* ZrTiO4 (P21/m), at 3 GPa: r²SCAN (remark: doubtful: the cell's symmetry or starting geometry may have kept it from a lower structure) calculated bandgap 3.44 eV; vs experiment: ZrTiO4 (alloy, Pbcn) at ambient pressure: band gap = 3.65 eV (diffuse reflectance at room temperature)
* CaTiO2Se (P4/mmm): HSE06 calculated bandgap 2.06 eV
* MgCoO2 (P4/mmm): SCAN calculated bandgap 0.00 eV
* AlB5N6 (Amm2), at 1.5 GPa: LDA calculated bandgap 2.05 eV
* YSc2InN4 (Pmm2), +1% biaxial strain in the (001) plane: HSE06 calculated bandgap 1.83 eV
* BiSb3S3Te3, sheet, +1.5% biaxial strain in its plane: HSE06 calculated bandgap 1.08 eV
* Co2NiCu (I4/mmm): WC calculated bandgap 0.00 eV
* ordered Ge0.25Si0.75 (R3m), +0.75% biaxial strain in the (0001) plane: HSE06@PBE calculated bandgap 1.03 eV
* La2Pd4Ga3Al3 (P6/mmm): r²SCAN calculated bandgap 0.00 eV
* CdCoF4 (P4/mmm): LDA calculated bandgap 0.72 eV
* cubic perovskite CaSnO3, on the lattice of PbSnO3: LDA calculated bandgap 0.94 eV; vs experiment: unstrained CaSnO3 (orthorhombic perovskite, Pnma): band gap = 4.4 eV
* CuO (P4_2/mnm): GGA-PBEsol calculated bandgap 0.00 eV
* ordered GaTe0.5Se0.5 (P-6m2), +1% uniaxial strain along [11-20]: LDA calculated bandgap 0.00 eV; vs experiment: GaTe0.5Se0.5 (alloy, monoclinic, C2/m): band gap = 1.8 eV (nanostructure, photoluminescence)
* ordered Mg0.5Zn0.5O (P-1): LDA calculated bandgap 2.32 eV; vs experiment: Mg0.5Zn0.5O (alloy, P63mc): band gap = 4.5 eV (film)
* CdZnSn4O10 (Amm2): HSE06@PBE calculated bandgap 2.34 eV
* B2NAs (P-6m2): GGA-PBE calculated bandgap 0.37 eV
* ordered Cd0.75Zn0.25Se (Cm): RPBE calculated bandgap 0.88 eV
* HfPtS2Te2, sheet, +1.5% uniaxial strain along a shortest lattice vector: GGA-PBE calculated bandgap 0.00 eV
* MgSbF5 (P2_1/c): HSE06@PBE calculated bandgap 5.54 eV
* ordered Sn0.25Si0.75S2 (C2), +3.6% shear strain between [010] and [001]: GGA-PBE calculated bandgap 2.26 eV
* RuOS (Pmn2_1): GW (G0W0 from PBE) calculated bandgap 1.99 eV
* CoNiSi4 (P4/mmm), -4.5% biaxial strain in the (001) plane, other dimensions held: WC calculated bandgap 0.00 eV
* In4NPAs2 (R3m), -1.5% uniaxial strain along [0001]: GGA-PBE calculated bandgap 0.00 eV
* ordered Cd0.8Zn0.2Se (I-4m2): WC calculated bandgap 0.50 eV
* Sb2SeTe2, sheet: HSE06@PBE calculated bandgap 1.14 eV
* Cu2CdTiS4 (I-42m), -2.25% biaxial strain in the (110) plane, other dimensions held: GGA-PBEsol calculated bandgap 0.65 eV
* Ta2O5 (Pmmn), -1.5% uniaxial strain along [001], other dimensions held: PBE0@PBE calculated bandgap 4.65 eV; vs experiment: unstrained Ta2O5 (phase not stated): band gap = 4.2 eV (300 K)
* ordered PbS0.5Se0.5 (C2/m), +3% biaxial strain in the (001) plane: GGA-PBEsol calculated bandgap 0.00 eV; vs experiment: unstrained PbS0.5Se0.5 (alloy, Fm-3m): band gap = 0.33 eV (300 K)
* Na3SbS4 (I-43m): AM05 calculated bandgap 1.69 eV
* Ir2Cu (I4/mcm), on the lattice of Al2Cu: revPBE calculated bandgap 0.00 eV
* SnCO4 (I-4), +1.2% biaxial strain in the (001) plane: GGA-PBEsol calculated bandgap 2.54 eV
* SnPtS3Se, sheet, +3% uniaxial strain along a shortest lattice vector: PBE0@PBE calculated bandgap 2.79 eV